First-principles data

- Mn2PtPd in Pmmm: revPBE (remark: not the ground state) N(E) within ~0.2 eV of EF 0.368 states/eV per atom, ⟨vF⟩ 6.286 10⁵ m/s, degree of spin polarisation around EF -26.02 %, highest spin magnetic moment among all atomic sites 4.031 μ_B [measured: Mn2PtPd (alloy, P4/mmm): ordered moment = 4.09 μB (for Mn, 296 K, neutron powder diffraction)]
- HfMo2 in Fd-3m, no. 227: DFT (r2SCAN) N(E) within ~0.2 eV of EF 0.488 states/eV per atom
- ThAu2 in P6/mmm, no. 191, at p = 1.5 GPa: DFT-PBEsol N(E) within ~0.2 eV of EF 0.597 states/eV per atom, ⟨vF⟩ 4.991 10⁵ m/s
- lanthanum trihydride (LaH3) in Fm-3m, no. 225: LDA (VWN) (remark: doubtful) N(E) within ~0.2 eV of EF 0.037 states/eV per atom
- CoNiSi4 in R-3m, -1% biaxial strain in the (10-10) plane: revPBE N(E) within ~0.2 eV of EF 0.177 states/eV per atom
- ThCr2Si2-type SrPd2Sb2, under biaxial strain of +1.5% in the (001) plane, other dimensions fixed: DFT-PBE N(E) within ~0.2 eV of EF 0.406 states/eV per atom, strain energy Es 5.233 meV per atom, half-trace of the in-plane stress tensor (compression negative) 2.088 GPa
- Si2CSn in Pmm2: DFT-PBEsol N(E) within ~0.2 eV of EF 0.256 states/eV per atom, ⟨vF⟩ 8.560 10⁵ m/s
- TiMo in Cmmm, no. 65, under biaxial strain of +1% in the (001) plane, other dimensions fixed: SCAN N(E) within ~0.2 eV of EF 1.148 states/eV per atom, ⟨vF⟩ 4.487 10⁵ m/s
- Rh3Cu in Pmmm, no. 47, using the Pt3Cu cell parameters: WC N(E) within ~0.2 eV of EF 1.551 states/eV per atom, ⟨vF⟩ 2.459 10⁵ m/s
- AlWCO in P3m1, on the lattice of AlWCN: DFT-PBEsol N(E) within ~0.2 eV of EF 0.547 states/eV per atom, ⟨vF⟩ 2.454 10⁵ m/s, direction-averaged Drude plasma frequency 3.006 eV, ħω_p,ab 3.270 eV, ωp ∥ c 2.394 eV, ρ × λ (directional average) 14.80 10⁻¹⁶ Ω m²
- Co2ZrSi6 in I4/mmm: DFT-PBE N(E) within ~0.2 eV of EF 0.456 states/eV per atom
- In5Sn in R32, no. 155, (0001) in-plane biaxial strain of +1%: DFT-PBEsol (remark: doubtful: the k-mesh, or the interpolation on it, may be too coarse) N(E) within ~0.2 eV of EF 0.489 states/eV per atom
- NaSrTa2O6 in Cmmm, no. 65: DFT-PBE N(E) within ~0.2 eV of EF 0.174 states/eV per atom
- rocksalt hafnium nitride in Fm-3m, no. 225: RPBE N(E) within ~0.2 eV of EF 0.317 states/eV per atom, ⟨vF⟩ 10.51 10⁵ m/s
- HfCrSb2 in P-3m1, no. 164, using the TiCrSb2 cell parameters: DFT-PBE N(E) within ~0.2 eV of EF 0.466 states/eV per atom, ⟨vF⟩ 2.971 10⁵ m/s, degree of spin polarisation around EF -0.62 %, highest spin magnetic moment among all atomic sites 2.180 μ_B
- alpha-nickel(II) sulfide: DFT-PBEsol N(E) within ~0.2 eV of EF 0.645 states/eV per atom, ⟨vF⟩ 3.448 10⁵ m/s
- Hf4ZrN5 in I4/mmm, no. 139: WC N(E) within ~0.2 eV of EF 0.305 states/eV per atom
- TaW2 in Fmmm: DFT-PBE N(E) within ~0.2 eV of EF 0.446 states/eV per atom, ⟨vF⟩ 7.710 10⁵ m/s
- ReMoTe4 in P-6m2, no. 187: DFT-PBE N(E) within ~0.2 eV of EF 0.646 states/eV per atom
- silver gallium sulfide (AgGaS2) in P-6m2, no. 187: PBE+D3(BJ) N(E) within ~0.2 eV of EF 0.374 states/eV per atom
- WC-type molybdenum phosphide: DFT (r2SCAN) N(E) within ~0.2 eV of EF 0.379 states/eV per atom, ⟨vF⟩ 6.299 10⁵ m/s
- SnCuO2 in P4mm, no. 99: r2SCAN+rVV10 N(E) within ~0.2 eV of EF 0.340 states/eV per atom, ⟨vF⟩ 3.960 10⁵ m/s
- AlCu in R-3m, no. 166, (0001) in-plane biaxial strain of -3%: DFT-PBEsol N(E) within ~0.2 eV of EF 0.323 states/eV per atom, ⟨vF⟩ 8.443 10⁵ m/s, strain energy Es 20.52 meV per atom, half-trace of the in-plane stress tensor (compression negative) -8.566 GPa
- TiCo2Al in P4/mmm, no. 123, (110) in-plane biaxial strain of +1%: DFT-PBE N(E) within ~0.2 eV of EF 0.537 states/eV per atom, ⟨vF⟩ 2.971 10⁵ m/s, degree of spin polarisation around EF 48.11 %, highest spin magnetic moment among all atomic sites 0.562 μ_B, strain energy Es 2.092 meV per atom, half-trace of the in-plane stress tensor (compression negative) 2.930 GPa [measured: unstrained TiCo2Al (Fm-3m): ordered moment = 0.35 μB (for Co)]